Formula; Symmetry; Theory; Result; lab value
AlBAs2; Cm, No. 8; DFT (PBEsol); N(E) within ~0.4 eV of EF 0.156 states/eV per atom; -
ordered Ge0.75Sn0.25; Fm-3m, No. 225; PW91; mean atomic volume 21.3 A^3/atom; -
chalcopyrite magnesium silicon diphosphide; I-42d, No. 122; DFT (PBEsol); "a 5.735 Å; c 10.08 Å; crystal density 2.292 g/cc; average nearest-neighbor distance ⟨dNN⟩ 2.322 Å"; a = 5.72, c = 10.11 Å, density = 2.296 g/cm³ (chalcopyrite, X-ray)
copper nickel tungsten oxide (CuNiWO4); Cmcm, No. 63; PBE+U; magnetization M 0.00 μ_B/atom; -